## Al₂GeTe (I4̄2d, tetragonal), at 4 GPa
SCAN results
volume: 25 Å³/atom

## Al₃InSbAs₃ (Pmm2, orthorhombic)
HSE results
calculated band gap: 1.5 eV

## Ge7C (Pmm2), +3% biaxial strain in the (010) plane
optB88-vdW results
density of states within about 0.2 eV of the Fermi level: 0.085 states/eV per atom

## AcLi₃As₂ (P3̄m1, trigonal)
GGA-PBEsol results
bulk modulus: 51 GPa

## GaBPAs (R3m, rhombohedral)
BEEF-vdW results
formation energy: -0.1 eV/atom

## BiInLi₂Br₆ (R3̄, rhombohedral)
GGA-PBEsol results
hole mass (harmonic mean over directions): 0.497 m_e
shear modulus (Hill average): 7.74 GPa
Young's modulus (Hill average): 19.77 GPa
Poisson's ratio (Hill average): 0.277
longitudinal speed of sound in a polycrystal: 2.426 km/s

## Fe₄ZrHf (P3̄m1, trigonal)
MACE-MPA-0 (machine-learned potential) results
volume: 14 Å³/atom

## Al₄As₃N (Pm3̄m, cubic)
PET-OMat-S (machine-learned potential) results
volume: 16 Å³/atom

## SbAlAs₂ (P3m1, trigonal)
r²SCAN results
volume: 29 Å³/atom

## HfBaN₂O₈ (P3̄, trigonal)
GGA-PBEsol results
hole mass (harmonic mean over directions): 1.702 m_e

## MnCr2GeS6 (R3), R3 order with 100% unlike pairs
r²SCAN results
lattice constant a: 6.126 Å
lattice constant c: 16.56 Å
density: 3.924 g/cm³
mean distance to the nearest neighbour: 2.400 Å

## RhV (Cmmm, orthorhombic), -1% biaxial strain in the (001) plane
PET-OMat-S (machine-learned potential) results
volume: 14 Å³/atom
experimental value: unstrained RhV (P4/mmm): volume = 13.58 Å³/atom (diffraction)

## Al₂CoAu₂MnTi₂ (P4̄m2, tetragonal)
GGA-PBEsol results
remark: doubtful
density: 9.659 g/cm³
mean distance to the nearest neighbour: 2.672 Å
lattice constant a: 3.963 Å
lattice constant c: 7.197 Å
mean distance from the Au site to its 8 nearest neighbours: 2.677 Å

## W₃V₄ (I4/mmm, tetragonal)
PET-OMat-S (machine-learned potential) results
formation energy: -0.1 eV/atom

## nitrogen (N) (C2/m, monoclinic), at 1 GPa
rev-vdW-DF2 results
remark: doubtful
hole mass (harmonic mean over directions): 4.582 m_e

## CsMg3ZnPAs2 (Pmm2), -0.5% biaxial strain in the (010) plane
DFT-LDA results
hole mass (harmonic mean over directions): 0.384 m_e

## hafnium disilicide (HfSi₂) (P6₂22, hexagonal), on the lattice of TiSi2
r²SCAN results
density of states within about 0.2 eV of the Fermi level: 0.291 states/eV per atom

## YCo2Sb2 (I4/mmm)
DFT-LDA results
formation energy: -0.4 eV/atom

## iron(III) bromide (FeBr₃) (R3̄, rhombohedral), at 1 GPa
mBEEF results
calculated smallest direct gap: 1.109 eV

## C₅FeO₅ (C2/c, monoclinic), at 0.5 GPa
HSE06+D3 results
longest distance from Fe to its first shell of neighbours: 1.797 Å
change in volume: -4.842 %

## MgScNO (Pbcm), at 6 GPa
HSE results
electron effective mass: 0.62 m_e

## Rb₃K₃H₄F₂ (C2, monoclinic)
vdW-DF2 results
electron effective mass: 0.64 m_e

## Ru6In5Sn (Cmmm)
MACE-MPA-0 (machine-learned potential) results
volume: 17 Å³/atom

## ZrSi6C3Ge4 (Cm)
MS1 results
density of states within about 0.4 eV of the Fermi level: 0.211 states/eV per atom

## Ni₂WTiSi₂ (P2₁/m, monoclinic)
DFT-LDA results
density of states within about 0.4 eV of the Fermi level: 0.629 states/eV per atom

## AlIrBaO₆ (P3̄1c, trigonal)
SevenNet-l3i5 (machine-learned potential) results
transverse speed of sound in a polycrystal: 2.464 km/s
elastic Debye temperature: 335.0 K

## Ni₄La₄Ge₂AsP (Imm2, orthorhombic)
GGA-PBEsol results
density of states within about 0.4 eV of the Fermi level: 0.707 states/eV per atom

## Sc₂YSe₃ (P3̄m1, trigonal)
r²SCAN results
volume: 22 Å³/atom

## lead zirconate (PbZrO₃) (Pbam, orthorhombic), +1% biaxial strain in the (001) plane
PET-OMat-S (machine-learned potential) results
volume: 15 Å³/atom
experimental value: unstrained PbZrO3 (Pbam): volume = 14.25 Å³/atom (300 K, diffraction)

## ScSb (P63/mmc)
DFT-LDA results
remark: doubtful: it includes the strain energy of another functional's geometry
formation energy: -1.0 eV/atom
experimental value: ScSb (Fm-3m): formation enthalpy = -224 kJ/mol, or -1.161 eV/atom (298 K, direct synthesis calorimetry)

## MoZrSi (I4/mmm, tetragonal)
HSE results
remark: doubtful: it includes the strain energy of another functional's geometry
formation energy: -0.7 eV/atom

## Rb2IrBr5 (P4/mmm)
MACE-MPA-0 (machine-learned potential) results
bulk modulus: 9 GPa